First-principles data

[PBE] tungsten(IV) sulfide, isolated sheet, under an in-plane biaxial strain of -1%: electron affinity (EA) = 3.68 eV
[PET-OMat-S (machine-learned potential)] tetragonal Cu5Ni [P4/mmm], +0.5% [100] uniaxial strain: strain-induced change in total energy = 0.134 meV per atom, uniaxial normal stress (compression negative) = 0.706 GPa
[PET-OMAD-S (machine-learned potential)] orthorhombic Si2GeO6 [C222], -0.8% (001) biaxial strain: strain-induced change in total energy = 0.643 meV per atom, mean in-plane stress σ_∥ (positive = tensile) = -0.865 GPa
[PBE0@PBE] GaS, sheet, +3% uniaxial strain in its plane, at right angles to a shortest lattice vector: computed lowest direct band-gap energy E_dir = 3.729 eV
[SCAN] rhombohedral TaTi [R-3m] (remark: doubtful: it includes the strain energy of another functional's geometry): energy relative to the P-3m1 phase = -17.43 meV per atom
[PBE+D3(BJ)] monoclinic ZnNS3 [C2/m]: mean radius of the first coordination shell around the sulfur site = 1.710 Å
[PBE] trigonal Al5GaP6 [P3m1]: atomic volume = 20.9 Å³/atom
[GLLB-SC] w-boron nitride [P6_3mc]: computed lowest direct band-gap energy E_dir = 10.87 eV [experimental value: BN (hexagonal (layered), P63/mmc): smallest direct gap 6.42 eV (film, 300 K, photocurrent excitation spectroscopy)]
[PBE] rhombohedral Pt2Mn3Fe5 [R-3m]: unit-cell edge length a = 4.136 Å, lattice constant c = 25.39 Å, ρ = 11.05 g/cc, nearest-neighbor distance averaged over all atoms = 2.444 Å
[r²SCAN] PdSe2 [Pa-3]: atomic volume = 20.2 Å³/atom [experimental value: PdSe2 (Pbca): volume 21.20 Å³/atom (diffraction)]
[r²SCAN] monoclinic CrVO2F2 [C2/c]: computed gap between occupied and unoccupied bands at the sampled k-points (may overestimate the band gap, reported as 0 below 0.1 eV) = 0.00 eV
[PBE] Co3NiFe4 [Im-3m]: DOS near E_F (about ±0.2 eV) = 1.047 states/eV per atom, spin polarization around the Fermi energy = -70.72 %, maximum site-projected spin moment = 2.777 μ_B